First-principles data

Within PET-MAD-S 1.6 (machine-learned potential), ordered Hf3.5Ti0.5Mo3 [Pm] is found to have a S-wave velocity of the polycrystalline material of 1.875 km s⁻¹ and a Debye characteristic temperature from elastic data of 239.6 K.
Ca2 Cd1 I6 [C2/m] was studied in PET-MAD-S 1.6+D3(BJ) (machine-learned potential) (remark: without LO-TO splitting), where its highest-frequency Γ mode without LO–TO splitting equals 212 cm^-1.
Within DFT-r2SCAN, Cl substituting for O in La2Y2Ge2O [I4/mmm] (1 in 5) (remark: doubtful: the average over energy may be far from the value at the Fermi level itself, and can even change the other way) is found to have a density of states within about 0.4 eV of the Fermi energy of 0.739 states/eV per atom.
the Mg1 Pb2 Se3(10-10) surface [P-3m1] (7.2-Å-thick slab) was studied in DFT-HSE06, where its calculated band gap equals 1.62 eV.
Measurements on undoped SrCu2O2 (I41/amd) find a band gap of 3.3 eV. Cd substituting for Cu in SrCu2O2 [I41/amd] (12.5% Cd) was studied in AK13 (remark: doubtful: the cells may differ in a second way, such as a distortion that only some of them made, so their differences needn't come from the stated change), where its calculated max. energy gap near EF equals 1.147 eV.
Within vdW-DF3-opt2, neutral Te_S (site 4 of 5) in ordered Hf0.5Zr0.5S1.25Te0.75 [P1] (24-atom supercell, elemental reference states) (remark: doubtful: it includes the strain energy of another functional's geometry) is found to have an E_form of 1.34 eV.
Within PET-MAD-S 1.6 (machine-learned potential), ordered In0.2Ga0.4Al0.4As [Cm] is found to have a K0 of 76 GPa.
Neutral S_i in Al1 Ca1 Ga1 S4 [Cmcm] (56-atom supercell, elemental reference states) was studied in DFT-PBEsol, where its E_form equals 0.87 eV.
As2 Bi3 Ca3 P1 S2 Se1 [P1] was studied in MACE-MPA-0 (machine-learned potential), where its E_f equals -0.86 eV/atom.
ordered InTe0.5Se0.5 [P63mc] was studied in r2SCAN+D3(BJ), where its volume equals 32.8 Å^3/atom.
Within DFT-r2SCAN, As4 Hf1 Ni4 Ti1 Zr1 [Pm] (remark: doubtful: the average over energy may be far from the value at the Fermi level itself, and can even change the other way) is found to have a density of states within about 0.4 eV of the Fermi energy of 0.371 states/eV per atom.
Co1 V1 [P63/mmc] was studied in DFT-PBEsol, where its magnetic moment equals 0.11 Bohr magnetons per atom.